DFT-r2SCAN predicts that LiHf2Re [Fm-3m, cubic] has a volume of 17.5 Å³/atom. r2SCAN+U predicts that La2MoO6 [I4_1/acd, tetragonal] (treated as non-magnetic) has a volume of 15.0 Å³/atom. Experimentally, La2MoO6 (I-42m) has a volume of 14.85 Å³/atom (diffraction).